At the r2SCAN level, monoclinic KAgF3 (space group P21/c) shows a cell volume per atom of 15.9 Å^3/atom. As measured, KAgF3 (Cmmm) has a volume of 16.10 Å³/atom (diffraction). At the r2SCAN level, monoclinic OH2BrCl3 (space group Cm) shows a cell volume per atom of 24.4 Å^3/atom. At the r2SCAN level, Na2CoMnO4 (space group P2/m) shows a cell volume per atom of 10.1 Å^3/atom. At the r2SCAN+rVV10 level, rhombohedral KHf3Te6 (space group R-3) (non-spin-polarized) shows a cell volume per atom of 35.8 Å^3/atom. At the r2SCAN level, Sr4Fe2O7 (space group C2/m) shows a cell volume per atom of 14.2 Å^3/atom. According to r2SCAN, trigonal ThRuI (space group P-3m1) has a cell volume per atom of 31.9 Å^3/atom. At the r2SCAN level, monoclinic NaLi4Cu3O12 (space group C2/m) shows a cell volume per atom of 9.7 Å^3/atom. At the r2SCAN level, monoclinic SrAl2O4 (space group C2) shows a cell volume per atom of 14.4 Å^3/atom. As measured, SrAl2O4 (P21) has a volume of 13.71 Å³/atom (diffraction). At the r2SCAN+U level, monoclinic Ba2CoSbO6 (space group C2/m) shows a cell volume per atom of 13.8 Å^3/atom. At the r2SCAN level, hexagonal LaPt3B2 (space group P6/mmm) shows a cell volume per atom of 14.7 Å^3/atom. At the r2SCAN+U level, monoclinic Na3Fe2O5 (space group P21) shows a cell volume per atom of 14.0 Å^3/atom. According to HSE06+D3, CaMgP2Se6 (space group R3) has a cell volume per atom of 23.9 Å^3/atom.